First-principles data

* rock-salt potassium chloride: r²SCAN+D3(BJ) m_h* (harmonic average over directions) 1.667 mₑ
* sphalerite-type cadmium telluride, (001) plane strained biaxially by +3.6%: DFT-r2SCAN m_h* (harmonic average over directions) 0.193 mₑ, energy relative to the unstrained structure 10.00 meV per atom, avg. in-plane stress (+ = tension) 1.279 GPa; vs lab value: unstrained CdTe (zincblende, F-43m): hole mass 0.66 m_e
* GaAlP2 [P-4m2, tetragonal], (110) plane strained biaxially by +1.2%: optB88-vdW m_h* (harmonic average over directions) 0.254 mₑ, energy relative to the unstrained structure 2.436 meV per atom, avg. in-plane stress (+ = tension) 1.489 GPa
* zinc-blende aluminum phosphide, -2% uniaxial strain parallel to [001]: GLLB-SC m_h* (harmonic average over directions) 0.390 mₑ
* GaAl2P2As [P3m1, trigonal], ε_biax = +3% in the (0001) plane, all other strains zero: DFT (LDA) m_h* (harmonic average over directions) 0.242 mₑ, energy relative to the unstrained structure 22.62 meV per atom, avg. in-plane stress (+ = tension) 5.472 GPa
* Ga3P2Sb [I-4m2, tetragonal]: PW91+SOC m_h* (harmonic average over directions) 0.106 mₑ
* BeZnS2 [P3m1, trigonal], +1% uniaxial strain parallel to [0001]: WC m_h* (harmonic average over directions) 0.536 mₑ, energy relative to the unstrained structure 0.782 meV per atom, tension-positive uniaxial stress 1.687 GPa
* rock-salt LiCl [Fm-3m]: DFT-PBE m_h* (harmonic average over directions) 1.187 mₑ
* Al2AsSb [P-4m2, tetragonal]: DFT (LDA) m_h* (harmonic average over directions) 0.177 mₑ
* 2H-aluminum nitride: DFT-PBEsol m_h* (harmonic average over directions) 0.656 mₑ, Hill-averaged shear modulus G_H 119.8 GPa, aggregate Young's modulus Y (VRH) 300.1 GPa, elastic stiffness c11 381.2 GPa, elastic stiffness c12 137.8 GPa, elastic stiffness c13 107.5 GPa; vs lab value: shear modulus 126 GPa (ceramic, hot-pressed), Young's modulus 310 GPa (hexagonal), C11 410.5 GPa (single crystal, ultrasonic pulse-echo), C12 148.5 GPa (single crystal, 300 K), C13 99 GPa
* scheelite-type SrMoO4 [I41/a]: DFT (LDA) (remark: doubtful) m_h* (harmonic average over directions) 2.327 mₑ
* zinc-blende indium phosphide [F-43m, cubic], +3% uniaxial strain parallel to [001]: SCAN m_h* (harmonic average over directions) 0.146 mₑ, energy relative to the unstrained structure 4.777 meV per atom, tension-positive uniaxial stress 2.122 GPa; vs lab value: unstrained InP (F-43m): hole mass 0.6 m_e (300 K)
* rock-salt calcium oxide, external pressure of 8 GPa: DFT-PBEsol m_h* (harmonic average over directions) 0.804 mₑ, Hill-averaged shear modulus G_H 91.56 GPa, aggregate Young's modulus Y (VRH) 228.2 GPa, elastic stiffness c11 306.1 GPa, elastic stiffness c12 71.73 GPa; vs lab value: CaO (B1, Fm-3m) at ambient pressure: shear modulus 80.59 GPa; CaO (Fm-3m) at ambient pressure: Young's modulus 200 GPa (ceramic), C11 226 GPa; CaO (rock salt, Fm-3m) at ambient pressure: C12 57.81 GPa (298 K, sound velocities)
* cristobalite-type boron phosphate [I-4, tetragonal], ε_biax = +3% in the (100) plane, all other strains zero: DFT-PBEsol m_h* (harmonic average over directions) 3.867 mₑ, energy relative to the unstrained structure 11.04 meV per atom, avg. in-plane stress (+ = tension) 5.545 GPa
* wurtzite BeO [P63mc]: GLLB-SC m_h* (harmonic average over directions) 1.169 mₑ
* Pb3CdS4 [R-3m]: DFT-PBEsol m_h* (harmonic average over directions) 0.286 mₑ, Hill-averaged shear modulus G_H 26.76 GPa, aggregate Young's modulus Y (VRH) 70.68 GPa, elastic stiffness c11 96.77 GPa, elastic stiffness c12 49.28 GPa